Formula; Space group; Case; Method; Remark; Computed bandgap energy [eV]; experimental value
Pd5CuCd4; P4/mmm, #123; +4.5% uniaxial deformation along [110]; DFT-r2SCAN; -; 0.00; -
reidite (zirconium silicate); I4_1/a, #88; -; DD-r2SCANH; -; 6.88; ZrSiO4 (body-centred tetragonal, I41/amd): band gap 6.5 eV (approximate experimental value)
NbAu; P4/mmm, #123; -; DFT (LDA); -; 0.00; -
SrRuAl2; Cmcm, #63; -; M06-SX; -; 0.00; -
HfTaSeTe3; Pm; -; HISS; -; 0.00; -
Pb3Ge3Si2; R3m; -; DFT-r2SCAN; -; 0.00; -
ordered Sn0.5Ge0.5Bi2Se4; -; 2D slab; r2SCAN+D3(BJ); doubtful: the gap is so narrow that the bands may be crossed or inverted; 0.13; -
C2N2Te3; Pnma, #62; -; GW (G₀W₀@r2SCAN); -; 3.02; -
cubic bismuth stannate; -; +2% uniaxial deformation along [110]; M08-SO; -; 6.19; unstrained Bi2Sn2O7 (phase not stated): optical gap 2.79 eV (powder, direct-transition Tauc plot, UV-vis diffuse reflectance)
Nb5Ag3; Cmm2, #35; lattice fixed to that of W5Ag3; DFT-HSE06; -; 0.00; -
Cr3AgSe8; C2/m, #12; AFM, alternating (010) planes; DFT-HSE06; -; 0.00; -
ordered In0.6Ga0.4As; P4/mmm, #123; lattice fixed to that of In3Ga2Sb5; SCAN+rVV10; -; 0.00; -
YBiIn2O6; P-6m2; -; DFT-HSE06; -; 2.22; -
ZrRuSi; Pnma; +2.4% uniaxial strain along [001], other dimensions held; DFT-HSE06; -; 0.00; unstrained ZrRuSi (Fe2P type, P-62m): band gap 0 eV (a metal, no gap)
CsZnP; P-6m2, #187; -; r2SCAN0+SOC; -; 2.32; -
Ti2Cd; P6_3/mmc, #194; -; DFT-r2SCAN; -; 0.00; -
rubidium lead trichloride; R-3, #148; +0.8% (11-20) biaxial strain; DFT-HSE06; -; 4.67; -
Ca2MnS3; C2/m, #12; 6 GPa; DFT-PBEsol; -; 0.59; -
Mg4PdZn2; R-3m, #166; -; MS2; -; 0.00; -
ScInGaTiO6; R3, #146; -; DFT-HSE06; doubtful; 1.65; -
YGaI2Cl2; P-1, #2; -1% (001) biaxial strain; r2SCAN+rVV10; -; 1.91; -
Mn2Pd3Ni3; Pmmm, #47; -; HISS; doubtful: it relaxed to a cell whose proportions differ from the given one's by over 8%; 0.00; -
ordered GeS0.5Te0.5; Pmc2_1, #26; -; DFT-PBEsol; -; 0.24; -
Cd3BeS2Te2; Pm, #6; +1.5% (001) biaxial strain, out-of-plane dimension fixed; DFT-HSE06; -; 1.25; -
Ba4Ta2O9; P63/m; at 4 GPa; LC-ωPBE; -; 11.25; -
SrMnIn3; Pm-3m; +2% uniaxial strain along [001]; N12-SX; -; 0.00; -
baddeleyite (zirconium dioxide); -; applied [010]–[100] shear of +3%; evGW@r2SCAN; -; 5.87; unstrained ZrO2 (P21/c): band gap 5.5 eV
ScHf2NbO8; I-4m2, #119; lattice fixed to that of AlHf2NbO8; DFT-HSE06; -; 4.58; -
HfGe2Si3N8; Pm; -; SCAN; -; 3.00; -
W2In2C; P6_3/mmc, #194; -; DFT-r2SCAN; -; 0.00; -
CrMn2Cl6; C2/m; -; DFT-HSE06; -; 2.65; -
HfWO5; C2/m, #12; -0.5% uniaxial deformation along [001]; HSE06@PBE; -; 3.75; -